At the HSE06 level, Ga8PAs7 (#42) shows a calculated maximum bandgap in the neighbourhood of the Fermi energy of 1.535 eV and a calculated energy gap between occupied and unoccupied states of 1.535 eV.
At the HISS level, magnesium sulfate (#31) shows a calculated maximum bandgap in the neighbourhood of the Fermi energy of 9.025 eV and a calculated energy gap between occupied and unoccupied states of 9.025 eV.
According to HSE06, Mg_{Al} (site 1 of 2) in Al3Ga2N5 (#139) (1 in 15) has a calculated maximum bandgap in the neighbourhood of the Fermi energy of 3.337 eV and a calculated energy gap between occupied and unoccupied states of 0.000 eV. As measured, Al3Ga2N5 (alloy, P63mc) has a band gap of 5.0 eV (film, 10 K, band-edge photoluminescence peak).
At the HSE06 level, N_{O} in InRuBa2O6 (#225) (1 in 18) (remark: not the ground state) shows a calculated maximum bandgap in the neighbourhood of the Fermi energy of 1.740 eV, a calculated energy gap between occupied and unoccupied states of 1.740 eV, a total magnetization of the cell of 6 μ_B and a highest spin moment of any atom of 1.812 μ_B.
According to PBEsol, Ru_{Ta} in strontium yttrium tantalate (#14) (1 in 4) (remark: doubtful) has a calculated maximum bandgap in the neighbourhood of the Fermi energy of 1.843 eV. In experiments on undoped Sr2YTaO6 (P21/c), the optical gap is 4.7 eV (at room temperature, from the onset of optical absorption).
According to r2SCAN, P_{O} (site 2 of 2) in ScY3O6 (#148) (1 in 24) has a calculated maximum bandgap in the neighbourhood of the Fermi energy of 2.512 eV and a calculated energy gap between occupied and unoccupied states of 0.900 eV.
According to r²SCAN+rVV10, As_{V} in wakefieldite (yttrium orthovanadate) (1 in 8) has a calculated maximum bandgap in the neighbourhood of the Fermi energy of 3.446 eV and a calculated energy gap between occupied and unoccupied states of 3.446 eV. When undoped YVO4 (I41/amd) is measured, the band gap is 3.8 eV.
At the HSEsol level, Mo_{Cu} in rhombohedral beta-CuCNS (1 in 8) (remark: doubtful: the run may have ended in a false, metastable or unconverged electronic or spin state) shows a calculated maximum bandgap in the neighbourhood of the Fermi energy of 0.691 eV and a calculated energy gap between occupied and unoccupied states of 0.000 eV. In the lab, undoped CuCNS (beta, hexagonal (rhombohedral), R3m) shows a band gap of 3.6 eV (powder, UV-visible absorption).